cubic ZrPtGe (space group F-43m, #216), -1% [110] uniaxial strain by PBEsol → density 10.37 g/cm³, mean distance to the nearest neighbour 2.646 Å, shortest distance from Ge to its first shell of neighbours 2.644 Å, longest distance from Ge to its first shell of neighbours 2.661 Å, mean transverse strain 0.321 %
B2 PdMg by PET-OMAD-S (machine-learned potential) → volume 15.5 Å³ per atom; vs measured: volume = 15.19 Å³/atom (diffraction)
B1 barium oxide, under 6 GPa pressure by LDA → Poisson's ratio (Hill average) 0.329, longitudinal speed of sound in a polycrystal 5.080 km/s, transverse speed of sound in a polycrystal 2.566 km/s, elastic Debye temperature 320.3 K; vs measured: BaO (NaCl structure, Fm-3m) at ambient pressure: Debye temperature = 291 K (from elastic constants, from measured elastic constants); BaO (rock salt, Fm-3m) at ambient pressure: Poisson's ratio = 0.282 (280 K, adiabatic, Hill average of single-crystal constants, ultrasonic pulse), longitudinal speed of sound = 4.489 km/s (280 K, adiabatic, Hill average of single-crystal constants, ultrasonic pulse), transverse speed of sound = 2.476 km/s (296 K, adiabatic, Hill average of single-crystal constants, ultrasonic pulse)
Cu (space group Fm-3m) by PBEsol → bulk modulus 165 GPa; vs measured: bulk modulus = 140 GPa (293 K, soft)
tetragonal In<sub>2</sub>AlP<sub>3</sub> (space group I-4m2, #119) by PBE+D3 → formation energy -0.38 eV per atom
B1 strontium sulfide, +0.5% [001] uniaxial strain by HSE06@PBE → computed smallest direct gap 3.989 eV; vs measured: unstrained SrS (NaCl structure, Fm-3m): smallest direct gap = 4.83 eV (2 K, at X)
AlB2-type LuB2 (space group P6/mmm) by PET-OMAD-S (machine-learned potential) → shear modulus (Hill average) 135.2 GPa, Young's modulus (Hill average) 323.9 GPa, elastic constant C11 407.0 GPa, elastic constant C12 51.72 GPa, elastic constant C13 123.2 GPa, elastic constant C33 224.9 GPa
gamma titanium aluminide by LDA → lowest optical phonon at the zone centre (negative if imaginary) 271.8 cm⁻¹
tetragonal BAl<sub>2</sub>AsSb<sub>2</sub> (space group I-4m2, #119) by AM05 → computed smallest direct gap 0.169 eV
cubic ZnHg<sub>3</sub>S<sub>4</sub> (space group P-43m, #215) by PBEsol → volume 23.8 Å³ per atom
cubic La<sub>3</sub>LuS<sub>4</sub> (space group Pm-3m, #221) by PET-OMat-S (machine-learned potential) → shear modulus (Hill average) 29.23 GPa, Young's modulus (Hill average) 78.19 GPa, highest zone-centre vibration of the computed cell 275.4 cm⁻¹, energy of mixing from LaS and LuS in the Fm-3m structure 65.86 meV/atom, Poisson's ratio (Hill average) 0.337, longitudinal speed of sound in a polycrystal 4.381 km/s
rock-salt PbTe (space group Fm-3m) by PBEsol → volume 33.4 Å³ per atom; vs measured: volume = 33.61 Å³/atom (298 K, diffraction)
tetragonal IrCu<sub>2</sub>Al<sub>3</sub> (space group P4/mmm, #123) by PET-OMAD-S (machine-learned potential) → bulk modulus 151 GPa
zinc-blende mercury telluride, under 8 GPa pressure by LDA → computed band gap 0.00 eV; vs measured: HgTe (zincblende, F-43m) at ambient pressure: band gap = 0.0 eV (298 K, zero-gap, direct)
TiMo2Al (space group P4/mmm) by PET-OMAD-S (machine-learned potential) → shear modulus (Hill average) 61.42 GPa, Young's modulus (Hill average) 162.8 GPa, elastic constant C11 211.9 GPa, elastic constant C12 143.5 GPa, elastic constant C13 92.41 GPa, elastic constant C33 321.8 GPa
t-zirconia by HSEsol → computed band gap 5.68 eV; vs measured: band gap = 5.8 eV (tetragonal)